At the r2SCAN+rVV10 level, cubic Laves phase Ir<sub>2</sub>Nd shows an a of 7.620 angstrom. Experiment gives Ir2Nd (Fd-3m) a = 7.605 Å (C15 Cu2Mg type).
At the r2SCAN+D3 level, zinc blende BP shows a bulk modulus B of 173 GPa. Experimentally, it has a bulk modulus of 173 GPa (zinc blende, elastic measurements).
At the HSE06 hybrid DFT level, half-Heusler FeNbSb shows a computed smallest direct gap of 2.16 eV.
According to PBE0, CdBi<sub>2</sub>S<sub>4</sub> [C2/m] has an a of 13.193 angstrom, a unit cell dimension b of 3.983 angstrom, a unit-cell edge length c of 15.059 angstrom and a β of 115.31 °. Experiment gives CdBi2S4 (C2/m) a = 13.12, b = 3.986, c = 14.623 Å (single crystal, 296.2 K, single-crystal X-ray diffraction, on the paper's own axes).
According to revPBE, antiperovskite Ni<sub>3</sub>MgC has a local spin moment on Ni of 0.00 Bohr magnetons.
According to optB86b-vdW, In4Te3 [Pnnm] has a ΔH<sub>f</sub> of -0.3 eV atom⁻¹. As measured, it has a formation enthalpy of -235.5 kJ/mol (powder, 298.15 K, bomb calorimetry of the reaction with Te to InTe).
According to r2SCAN+D4, Nd<sub>3</sub>Te<sub>4</sub> [I-43d] (remark: 4f moments left out) has a magnetization M of 0.0 Bohr magnetons per atom.
According to vdW-DF2, Bi<sub>4</sub>GeTe<sub>7</sub> [P-3m1] has an average volume per atom of 39 Å^3/atom.
According to vdW-DF-cx, BiSeI [Pnma] has an a of 8.637 angstrom, a unit cell dimension b of 4.196 angstrom and a unit-cell edge length c of 10.543 angstrom. In the lab, BiSeI (Pnma) shows a = 8.697, b = 4.221, c = 10.574 Å (293 K, diffraction, on the paper's own axes).
At the rev-vdW-DF2, Reuss's bound, as under hydrostatic pressure level, 2H-GaS shows a bulk modulus B of 28 GPa. As measured, GaS (P63/mmc) has a bulk modulus of 37 GPa.
According to rVV10, vacancy-ordered double perovskite Cs<sub>2</sub>TeBr<sub>6</sub> [Fm-3m] has an average volume per atom of 36 Å^3/atom. In experiments on it, the volume is 35.71 Å³/atom (diffraction).
According to r2SCAN+rVV10, Hf<sub>3</sub>Ge<sub>2</sub> [P4/mbm] has a cohesive energy E<sub>coh</sub> of 6.43 eV atom⁻¹.
At the r2SCAN+D4 level, W<sub>2</sub>YbLiO<sub>8</sub> [P2/c] shows an a of 4.954 angstrom, a unit cell dimension b of 5.833 angstrom, a unit-cell edge length c of 10.805 angstrom and a β of 114.63 °.
According to r2SCAN meta-GGA, rutile GeO<sub>2</sub> has a cohesive energy E<sub>coh</sub> of 4.97 eV atom⁻¹. In the lab, it shows a cohesive energy of 4.9919 eV per atom (tetragonal, 0 K).
At the AM05 level, B2 IrSc [Pm-3m] shows a magnetization M of 0.0 Bohr magnetons per atom.
According to r2SCAN0, BaV<sub>2</sub>O<sub>8</sub>Se [Pnma] has an a of 14.035 angstrom, a unit cell dimension b of 5.323 angstrom and a unit-cell edge length c of 8.978 angstrom. As measured, BaV2O8Se (Pnma) has a = 13.929, b = 5.379, c = 8.985 Å (296 K, diffraction, on the paper's own axes).
At the RPBE level, C15 Al<sub>2</sub>Ca [Fd-3m] shows a ΔH<sub>f</sub> of -0.3 eV atom⁻¹. In experiments on Al2Ca (Fd-3m), the formation enthalpy is -0.346 eV/atom.
According to revPBE+D3, cubic CaCsCl<sub>3</sub> has a computed smallest direct gap of 5.89 eV.
At the an optimally tuned hybrid with spin-orbit coupling level, Ba5(BO3)3F [Pnma] (on the r2SCAN structure) shows a computed band gap of 7.1 eV. Experimentally, it has an optical gap of 5.3 eV (orthorhombic, Sr5(BO3)3F type, single crystal, 300 K, optical absorption).
At the HSE06 hybrid DFT level, ReK<sub>2</sub>H<sub>9</sub> [P-62m] shows a ΔH<sub>f</sub> of -0.3 eV atom⁻¹.
At the r2SCAN+rVV10 level, AgYbGe [P-62m] shows a cohesive energy E<sub>coh</sub> of 3.75 eV atom⁻¹.
According to DFT (PBEsol), UAl3 [Pm-3m] (remark: in its own antiferromagnetic order) has a magnetization M of 0.0 Bohr magnetons per atom.
According to BEEF-vdW, SiS2-type BeBr<sub>2</sub> has an a of 5.862 angstrom, a unit cell dimension b of 11.060 angstrom and a unit-cell edge length c of 5.609 angstrom. When it is measured, a = 5.569, b = 10.405, c = 5.543 Å (diffraction, on the paper's own axes).
At the r2SCAN meta-GGA level, zircon-type VGdO<sub>4</sub> (remark: in its own antiferromagnetic order) shows a magnetization M of 0.0 Bohr magnetons per atom.